Simulation summary

formula	symmetry	case	method	remark	result	measured
AgKS$_2$	P4/mbm	-	HSEsol	-	net magnetic moment 0.00 μB per atom	-
CeYSc2O6	Pmn21	-	r2SCAN+U	the magnetic order is undecided	net magnetic moment 0.00 μB per atom	-
AuNiLa$_2$	Pmma	-	r²SCAN	-	net magnetic moment 0.00 μB per atom	-
LiCo3CrS5	R-3m	-	r²SCAN	-	formation energy -0.78 eV per atom	-
SnHf$_2$Ba$_3$O$_9$	P$\bar{3}$m1	-	r²SCAN	-	electronic permittivity by r2SCAN 4.25	-
Cs2AlH2(BH4)	Cmcm	-	r²SCAN	-	formation energy -0.37 eV per atom	-
PtNi$_4$La	Cmmm	-	r²SCAN	-	volume 14.9 Å³ per atom	-
Al$_2$CaCl$_8$	C2/c	-	r2SCAN+rVV10	-	density 2.12 g/cm³; energy above competing phases 5 meV/atom; cohesive energy 3.95 eV/atom	-
Yb3InF	Pm-3m	-	r²SCAN	-	volume 23.3 Å³ per atom	-
ZnSi$_2$P$_2$	I4$_1$/amd	-	r²SCAN	-	formation energy -0.26 eV per atom	-
LiGaSe2	I-42d	-	GGA-PBE	-	volume 24.0 Å³ per atom	LiGaSe2 (Pna21): volume = 22.98 Å³/atom (diffraction)
NaAsSeS	Cc	-	rev-vdW-DF2	-	formation energy -0.61 eV per atom	-
BaAg2TiSe4	P2/c	-	r²SCAN	-	volume 29.9 Å³ per atom	-
Na4SnSe4	P-421c	-	r²SCAN	-	shear modulus 9.8 GPa; Young's modulus 26 GPa	-
rubidium fluorosilicate (Rb$_2$SiF$_6$)	Fm$\bar{3}$m	-	r2SCAN0	-	calculated least direct gap 10.99 eV; density 3.55 g/cm³; energy above competing phases -89 meV/atom	density = 3.332 g/cm³
Pb$_2$PtSr$_5$	Fmmm	-	r²SCAN	-	density 6.04 g/cm³; cohesive energy 3.25 eV/atom	-
Rh$_4$B$_3$	Pnma	-	r²SCAN	-	volume 10.5 Å³ per atom	-
BaCsTe$_2$	C2/m	-	HSEsol	-	calculated band gap 1.67 eV	-
Sn$_2$KCsO$_3$	R32	start: HSE06	GW (G0W0 from HSE06)	-	calculated band gap 2.79 eV	-
CuC$_3$NH$_4$I	P$\bar{1}$	-	r2SCAN+rVV10	-	volume 12.3 Å³ per atom	volume = 13.11 Å³/atom (293 K, diffraction)
Co$_2$HfLiH$_6$	Fm$\bar{3}$m	-	r²SCAN	-	formation energy -0.27 eV per atom	-
RuPS	P21/c	-	r²SCAN	-	volume 15.2 Å³ per atom	-
ScMnBe	P4122	-	r²SCAN	-	formation energy -0.12 eV per atom	-
NiMn$_2$P	P4/nmm	spin-unpolarized	r2SCAN+rVV10	-	density 8.05 g/cm³; cohesive energy 3.81 eV/atom; states at Fermi level 1.112 per eV per atom	-